Calculations on the (001) facet of zinc tantalum oxide ZnTa<sub>2</sub>O<sub>6</sub> (C2) (11.7 Å thin film) with GGA-PBEsol yield an ionization potential of 6.05 eV.

Calculations on trirutile Ta<sub>2</sub>MgO<sub>6</sub>(001) (13.8 Å thin film) with GGA-PBEsol yield an ionization potential of 7.43 eV.

Calculations on the (110) surface of CuAlTe2 (I-42d) (8.6 Å film) with revPBE yield an ionization potential of 4.68 eV.

Calculations on the (010) surface of MgZnO2 (Pmc21) (11.2 Å film) with optB86b-vdW yield an ionization potential of 5.32 eV.

With HSE, we obtain for chalcopyrite InAgSe<sub>2</sub>(110) (8.8 Å thin film) an ionization potential of 6.24 eV.

Calculations on the (100) surface of PbSnSe2 (P4/nmm) (4.3 Å film) with PBE0@PBE yield an ionization potential of 5.52 eV.

Calculations on the (010) surface of Bi2Sb2Se3Te3 (C2/m) (8.4 Å film) with GGA-PBEsol yield an ionization potential of 4.78 eV.

Calculations on a sheet of rhombohedral BiI3 (R-3) (3 layers) with PBE+D3(BJ) yield an ionization potential of 6.35 eV. Measurements on BiI3 (R-3) find an ionisation energy of 6.3 eV (film, ultraviolet photoelectron spectroscopy).

Calculations on a (11-20)-oriented slab of GeTe (~8 Å thick) with DFT-LDA yield an ionization potential of 5.10 eV.

Calculations on columbite-type SnO<sub>2</sub>(100) (7.2 Å thin film) with PW91 yield an ionization potential of 7.82 eV. Experiment gives SnO2 (P42/mnm) an ionisation energy of 8.6 eV.

With GGA-PBE, we obtain for a sheet of GaS an ionization potential of 6.28 eV.

With PBE+D3, we obtain for ordered Ga<sub>0.5</sub>Al<sub>0.5</sub>N(100) (Pmn2<sub>1</sub>) (9.4 Å thin film) an ionization potential of 5.87 eV.